First-principles data

crystal & space group & system & theory & result & observed \\
\hline
ZnCdC2O6 & R-3 & - & r2SCAN+D3(BJ) & calculated largest eigenvalue gap in the neighborhood of the Fermi level 4.014 eV; calculated energy of the lowest unoccupied state relative to the highest occupied state 4.014 eV & - \\
GaAl$_2$PAs$_2$ & Cm & substitutional Te impurity at the P site ($\mathrm{Te_{P}}$), doped with 25% tellurium & r2SCAN & calculated largest eigenvalue gap in the neighborhood of the Fermi level 1.605 eV; calculated energy of the lowest unoccupied state relative to the highest occupied state 0.000 eV & - \\
CaIn2O4 & Fd-3m & neutral O interstitial, 28-atom cell & PBE0@PBE & calculated largest eigenvalue gap in the neighborhood of the Fermi level 4.196 eV; calculated energy of the lowest unoccupied state relative to the highest occupied state 4.196 eV & undoped CaIn2O4 (Pnma): band gap 3.2 eV (powder, approximate, RuO2-loaded photocatalyst) \\
WO3 & P4/nmm & - & rSCAN & calculated largest eigenvalue gap in the neighborhood of the Fermi level 0.573 eV; calculated energy of the lowest unoccupied state relative to the highest occupied state 0.573 eV & WO3 (P21/c): band gap 2.7 eV \\
orthorhombic barium titanate & - & substitutional Sr impurity at the Ba site ($\mathrm{Sr_{Ba}}$), on 1 of 8 sublattice sites & r2SCANh & calculated largest eigenvalue gap in the neighborhood of the Fermi level 3.310 eV; calculated energy of the lowest unoccupied state relative to the highest occupied state 3.310 eV & undoped BaTiO3 (tetragonal, P4mm): band gap 3.2 eV \\
RbCdScN$_2$ & Pmm2 & - & PBE & calculated largest eigenvalue gap in the neighborhood of the Fermi level 0.371 eV; calculated energy of the lowest unoccupied state relative to the highest occupied state 0.371 eV & - \\
Ga$_5$AlAs$_6$ & C222 & - & SCAN & calculated largest eigenvalue gap in the neighborhood of the Fermi level 0.660 eV; calculated energy of the lowest unoccupied state relative to the highest occupied state 0.660 eV & - \\
WMo$_3$Te$_8$ & Imm2 & neutral vacant Te site ($\mathrm{Vac_{Te}}$) (site 4 of 4), 24-atom supercell & HSE06@PBE & calculated largest eigenvalue gap in the neighborhood of the Fermi level 0.712 eV; calculated energy of the lowest unoccupied state relative to the highest occupied state 0.712 eV & - \\
In2Ga3N5 & Cm & - & LDA & calculated largest eigenvalue gap in the neighborhood of the Fermi level 0.218 eV; calculated energy of the lowest unoccupied state relative to the highest occupied state 0.218 eV & In2Ga3N5 (alloy, P63mc): band gap 2.05 eV (film, optical transmission) \\
LiAsSe$_2$ & C2/m & neutral vacant Se site ($\mathrm{Vac_{Se}}$) (6-fold site), 32-atom supercell & HSE06+D3(BJ)-ATM & calculated largest eigenvalue gap in the neighborhood of the Fermi level 0.698 eV; calculated energy of the lowest unoccupied state relative to the highest occupied state 0.698 eV & undoped LiAsSe2 (Cc): band gap 1.11 eV (powder) \\
Y$_2$TaNbO$_8$ & C2 & neutral O interstitial ($\mathrm{O_{i}}$), 24-atom supercell & HSE03 & calculated largest eigenvalue gap in the neighborhood of the Fermi level 4.536 eV; calculated energy of the lowest unoccupied state relative to the highest occupied state 4.536 eV & - \\
GaAl4P5 & Cm & Si substituting for Al (site 1 of 2), 1 in 12 & r2SCAN & calculated largest eigenvalue gap in the neighborhood of the Fermi level 1.802 eV; calculated energy of the lowest unoccupied state relative to the highest occupied state 0.000 eV & - \\
tetragonal lead titanate & - & - & PBE & calculated largest eigenvalue gap in the neighborhood of the Fermi level 1.956 eV; calculated energy of the lowest unoccupied state relative to the highest occupied state 1.956 eV & - \\
Mg$_6$CdO$_7$ & R-3m & substitutional Cl impurity at the O site ($\mathrm{Cl_{O}}$) (site 1 of 4), doped with 14.3% chlorine & PBEsol & calculated largest eigenvalue gap in the neighborhood of the Fermi level 0.974 eV; calculated energy of the lowest unoccupied state relative to the highest occupied state 0.000 eV & - \\
ScLuAl2O6 & P-3m1 & Cl substituting for O (site 1 of 3), 1 in 18 & HSE06 & calculated largest eigenvalue gap in the neighborhood of the Fermi level 4.904 eV; calculated energy of the lowest unoccupied state relative to the highest occupied state 0.000 eV; total spin moment m$_s$ of the cell 1 μ_B; largest atomic spin magnetic moment 0.192 μ_B & - \\
wurtzite zinc telluride & P6$_3$mc & substitutional As impurity at the Te site ($\mathrm{As_{Te}}$), on 1 of 18 sublattice sites & PBEsol & calculated largest eigenvalue gap in the neighborhood of the Fermi level 1.298 eV; calculated energy of the lowest unoccupied state relative to the highest occupied state 0.000 eV & ZnTe (P63mc): band gap 2.3 eV (nanostructure, micro-photoluminescence of single nanowires at room temperature) \\